formula, symmetry, system, experimental value, method, mean atomic volume [Å^3/atom]
rutile TiO2, P42/mnm, -, volume = 10.39 Å³/atom (diffraction), PET-MAD-S 1.6 (machine-learned potential), 10
SnGe2Si3N8, C2, -, -, PET-OMat-S (machine-learned potential), 11
trigonal Se, P3121, -, volume = 27.10 Å³/atom (diffraction), SCAN, 28
ordered Zr0.25Ti0.75Si0.5Ge0.5, Pm, -, -, DFT (PBE), 16
FePtGe2 (iron platinum germanide), P21, -, -, DFT (PBE), 15
GaBNP, P-6m2, +1.2% biaxial strain in the (0001) plane, -, PBE+D3(BJ), 15
RbVCl3, P63/mmc, +2.25% biaxial strain in the (0001) plane, unstrained RbVCl3 (P63/mmc): volume = 25.77 Å³/atom (diffraction), DFT (PBE), 29
Pb2NbTiO6 (lead niobium titanium oxide), P4/mmm, +2% strain applied along the [110] axis, -, DFT (PBE), 13
ordered Sr0.5Ca0.5ZrO3, P4/mmm, -, -, MACE-MPA-0 (machine-learned potential), 15
ordered Sn0.5625Si0.4375, Cm, under biaxial strain of +2.4% in the (001) plane, -, MACE-MPA-0+D3(BJ) (machine-learned potential), 28
SnGe2 (tin germanide), C2/m, under biaxial strain of +1% in the (001) plane, -, MACE-MPA-0 (machine-learned potential), 27
In2GeHfO7, Cm, -, -, DFT (PBEsol), 14
Zn2SnSiO6, R3, -, -, DFT (PBE), 11
TaVMoO8 (tantalum vanadium molybdenum oxide), Cm, under biaxial strain of -2.25% in the (010) plane, -, MACE-MPA-0 (machine-learned potential), 13
Th3Ge2 (thorium germanide), P4/mbm, under biaxial strain of -1.5% in the (001) plane, unstrained Th3Ge2 (P4/mbm): volume = 26.51 Å³/atom (diffraction), PET-OMat-S (machine-learned potential), 26
TiMoN2 (titanium molybdenum nitride), C2/m, -, -, DFT (PBEsol), 10